Simulation summary

According to SevenNet-l3i5 (machine-learned potential), La3Ag2NiGaSn2 [No. 38] has a mean atomic volume of 25 Å³ per atom.
According to SevenNet-0 (machine-learned potential), Sr3STeSe [No. 10] has a mean atomic volume of 32 Å³ per atom.
At the PET-OMat-S (machine-learned potential) level, CoNiAs [No. 216] shows a mean atomic volume of 13 Å³ per atom.
At the r²SCAN level, Ru5Ir4 [No. 139] shows a mean atomic volume of 14 Å³ per atom.
At the r²SCAN level, Ca4MgZn3 [I4/mmm] shows a mean atomic volume of 26 Å³ per atom.
At the HSE level, Al5InPAs5 [R3] shows a mean atomic volume of 23 Å³ per atom.
At the HSE level, SrPdGa [No. 189] shows a mean atomic volume of 23 Å³ per atom.
According to r²SCAN, GaBi [No. 10] has a mean atomic volume of 26 Å³ per atom.
At the r²SCAN level, WCo2Ni [I-4m2] shows a mean atomic volume of 12 Å³ per atom.
According to r²SCAN, Ni2PtAg5 [Cmmm] has a mean atomic volume of 15 Å³ per atom.
According to r2SCAN+rVV10, VFeGa [No. 107] has a mean atomic volume of 12 Å³ per atom.
At the rev-vdW-DF2 level, TaV3Se10 [No. 6] shows a mean atomic volume of 30 Å³ per atom.
According to rev-vdW-DF2, In2TeS4 [No. 12] has a mean atomic volume of 26 Å³ per atom.
According to GGA-PBEsol, Ge6TeSeS4 [Cm] has a mean atomic volume of 21 Å³ per atom.
According to SevenNet-l3i5 (machine-learned potential), BaMnP [No. 129] (remark: doubtful: it relaxed to a cell whose proportions differ from the given one's by over 8%) has a mean atomic volume of 25 Å³ per atom.
According to r²SCAN, TiS2 [P42/mnm] has a mean atomic volume of 20 Å³ per atom. In the lab, TiS2 (C2/m) shows a volume of 39.12 Å³/atom (diffraction).
According to HSE, Rb4K4Ag4AsP3 [No. 8] has a mean atomic volume of 31 Å³ per atom.
According to HSEsol, MoP [No. 62] has a mean atomic volume of 14 Å³ per atom. Experiment gives MoP (P-6m2) a volume of 14.35 Å³/atom (diffraction).
According to MACE-MPA-0 (machine-learned potential), AuCu2Zn [No. 25] has a mean atomic volume of 14 Å³ per atom.
According to HSE12s, La4PSeS2 [No. 119] has a mean atomic volume of 27 Å³ per atom.
At the HISS level, Y3Pd2Ga [No. 123] shows a mean atomic volume of 22 Å³ per atom.
At the GGA-PBEsol level, Mg2GeSiN4 [No. 82] (remark: doubtful: it relaxed to a cell whose proportions differ from the given one's by over 8%) shows a mean atomic volume of 11 Å³ per atom.
According to GGA-PBEsol, Zr4Ag3 [I4/mmm] has a mean atomic volume of 20 Å³ per atom.
At the MS-PBEl level, Ba4TeSe3 [No. 229] shows a mean atomic volume of 34 Å³ per atom.